Computed values

Crystal  Symmetry  Case  Theory  Volume [Å³/atom]  measured
hcp Mg  #194  at 4 GPa  DFT (PBE)  21  Mg (P63/mmc) at ambient pressure: volume = 23.24 Å³/atom (diffraction)
PbTiO3  P4mm  at 8 GPa  MACE-MPA-0 (machine-learned potential)  12  PbTiO3 (P4mm) at ambient pressure: volume = 12.63 Å³/atom (diffraction)
W2IrPt  #25  -  DFT (r2SCAN)  15  -
LiZnP  F-43m  -  PET-OMat-S (machine-learned potential)  16  volume = 16.08 Å³/atom (diffraction)
ordered K1.25Na0.75S  #215  -  DFT (LDA)  28  -
delafossite YCuO2  #166  -  DFT (PBEsol)  15  -
ScCu2  I4/mmm  -  optB86b-vdW  15  -
antiperovskite Sc3BPb  -  -  DFT (LDA)  19  volume = 19.75 Å³/atom (diffraction)